According to r2SCAN, SnGeSi2O8 (P1) (ε_biax = -3% in the (001) plane) has a volume of 16 Å³/atom. At the PBE level, In2PbP2 (Cmcm) (ε = +1.6% along [100], all other strain components zero) shows a calculated band gap of 0.0 eV. According to PBEsol, PbFe2TiO6 (R3) has a volume of 11 Å³/atom. According to MACE-MPA-0+D3(BJ) (machine-learned potential), ordered In0.5Al1.5O3 (Cm) has a bulk modulus of 148 GPa. At the PET-OMat-S (machine-learned potential) level, Zn2CdHgTe4 (P-42m) shows a lowest optical phonon at the zone centre (negative if imaginary) of 27.29 cm⁻¹. At the MACE-MPA-0 (machine-learned potential) level, Li2CoSnS4 (Fmm2) shows a formation energy of -0.7 eV/atom. At the AM05 level, Ge (remark: without LO-TO splitting) shows a highest zone-center phonon of 287 cm-1. As measured, Ge (Fd-3m) has a highest zone-centre phonon of 301 cm⁻¹ (diamond type, Raman scattering). According to PBE, PbZrNSb (P3m1) has a density of states within about 0.2 eV of the Fermi level of 0.447 states/eV per atom and a mean Fermi velocity of 7.800 10⁵ m/s. According to PET-OMat-S (machine-learned potential), InSc3N4 (P4/mmm) has a shear modulus (Hill average) of 124.7 GPa, a Young's modulus (Hill average) of 304.6 GPa, an elastic constant C11 of 376.9 GPa, an elastic constant C12 of 68.18 GPa, an elastic constant C13 of 112.4 GPa and an elastic constant C33 of 302.2 GPa. At the HSEsol level, Pb3HfTi2O9 (Cmmm) shows a calculated band gap of 3.2 eV. According to r²SCAN+D3(BJ)-ATM+SOC, TaMoN2 (P-3m1) (remark: doubtful: it includes the strain energy of another functional's geometry) has a formation energy of -0.8 eV/atom. At the LDA level, Sn5CuO6 (Pm) shows a calculated band gap of 0.0 eV. At the PET-OMAD-S (machine-learned potential) level, tetragonal ZrO2 shows a volume of 11 Å³/atom. When it is measured, the volume is 11.13 Å³/atom (diffraction). At the MACE-MPA-0 (machine-learned potential) level, YGaO3 (C2/m) shows a lowest optical phonon at the zone centre (negative if imaginary) of -104.2 cm⁻¹. According to WC, Ag2CuSn (P21/m) (-2.25% biaxial strain in the (010) plane) has a calculated band gap of 0.0 eV. At the PBE+U level, Pb2CrGaO5 (Ima2) shows a volume of 14 Å³/atom. According to PBEsol, TiTaCo6 (P4/mmm) (under uniaxial strain of +3% in the [100] direction) has a volume of 11 Å³/atom. According to PBE, SrBaF4 (P4/mmm) has a density of 4.453 g/cm³, a mean distance to the nearest neighbour of 2.598 Å, a lattice constant a of 4.284 Å, a lattice constant c of 6.115 Å and a mean distance from the Ba site to its 8 nearest neighbours of 2.684 Å. According to PBE, InGaN2 (P3m1) has a hole mass (harmonic mean over directions) of 0.157 m_e. At the PBE level, Nb2TiVO8 (Cmm2) shows a density of states within about 0.4 eV of the Fermi level of 0.428 states/eV per atom, a spin polarisation near the Fermi level of 56.24 % and a largest spin moment on one atom of 1.822 μB. According to r2SCAN, CrTaO4 (Pmn2_1) (ferromagnetic order) (remark: doubtful: it includes the strain energy of another functional's geometry) has a formation energy of -2.6 eV/atom. At the PBE+U level, Ba3CuVO6 (C2/c) shows a lattice constant a of 9.592 Å, a lattice constant b of 10.29 Å, a lattice constant c of 7.072 Å and a β of the conventional cell of 94.50 °. At the SevenNet-0+D3(BJ) (machine-learned potential) level, ScCu3Al2O6 (C2/m) shows a bulk modulus of 149 GPa. At the PBE level, NbMoCo6 (P-6m2) shows a volume of 12 Å³/atom. At the PBEsol level, Ga3AlAs4 (Pmm2) shows a volume of 23 Å³/atom. At the MACE-MPA-0+D3(BJ) (machine-learned potential) level, Sn2CO6 (C222) (remark: doubtful: it relaxed to a cell whose proportions differ from the given one's by over 8%) shows a volume of 17 Å³/atom. At the r²SCAN+D3(BJ) level, InGaPBi (P3m1) shows a mean Fermi velocity of 3.573 10⁵ m/s. According to PBEsol, YN (Fm-3m) (in the ScN lattice) has a shear modulus (Hill average) of 192.7 GPa, a Young's modulus (Hill average) of 502.2 GPa, an elastic constant C11 of 927.1 GPa, an elastic constant C12 of 174.5 GPa, an elastic constant C44 of 118.8 GPa and a Poisson's ratio (Hill average) of 0.303. At the PBEsol level, MgZnSe2 (Pmn21) shows a lowest optical phonon at the zone centre (negative if imaginary) of 51.96 cm⁻¹. At the PBEsol level, cubic ZrN shows a density of states within about 0.2 eV of the Fermi level of 0.321 states/eV per atom, a mean Fermi velocity of 10.48 10⁵ m/s, a shear modulus (Hill average) of 161.0 GPa, a Young's modulus (Hill average) of 403.3 GPa, an elastic constant C11 of 591.8 GPa and an elastic constant C12 of 111.8 GPa. Experiment gives it a shear modulus of 157 GPa (cubic rocksalt), a Young's modulus of 510 GPa (fcc), a C11 of 471 GPa (rock salt) and a C12 of 88 GPa (rock salt). According to PBE, an isolated sheet of GaTe has a mean distance to the nearest neighbour of 2.588 Å, a height between the outermost atoms of 5.014 Å, a lattice constant a of 4.138 Å and a mean distance from the Te site to its 3 nearest neighbours of 2.707 Å. At the PBEsol level, Zr2MoN3 (P-3m1) (under uniaxial strain of -1.6% in the [0001] direction) shows a density of states within about 0.2 eV of the Fermi level of 0.516 states/eV per atom, an energy relative to the unstrained cell of 2.181 meV/atom and a uniaxial stress, positive in tension of -3.963 GPa.